First-principles data

| Compound | Symmetry | Case | Functional | Atomic volume [Å³ per atom] | measured |
|---|---|---|---|---|---|
| wurtzite GaP | P6₃mc | at 1.5 GPa | SevenNet-0 (machine-learned potential) | 20.5 | GaP (F-43m) at ambient pressure: volume = 20.24 Å³/atom (diffraction) |
| N | P4₂/mnm | at 1 GPa | PBEsol+D3(BJ) | 17.0 | - |
| TaMo5 | Cmmm | - | PBEsol | 15.7 | - |
| inverse perovskite Sr₃SnO | - | - | SCAN | 27.1 | - |
| Ba₆MoWO₁₂ | R3̄ | - | PBEsol | 18.0 | - |
| orthorhombic CoP | - | - | rev-vdW-DF2 | 11.5 | volume = 11.66 Å³/atom (diffraction) |
| Cu₂As | P4/nmm | - | MACE-MPA-0 (machine-learned potential) | 14.5 | volume = 14.21 Å³/atom (diffraction) |
| CsCl-type RhAl | - | biaxial ε_∥ = +1%, (111) plane | SCAN | 13.1 | - |
| 8H-SiC | P6₃mc | - | Tersoff (force field) | 9.8 | volume = 10.34 Å³/atom (8-layer polytype, diffraction) |
| B2NP | P-4m2 | at 4 GPa | MS2 | 8.5 | - |
| TiCrN | P4/nmm | - | PBEsol | 10.1 | - |
| TiAgB | Cmcm | biaxial ε_∥ = -1.2%, (100) plane | MACE-MPA-0 (machine-learned potential) | 12.8 | - |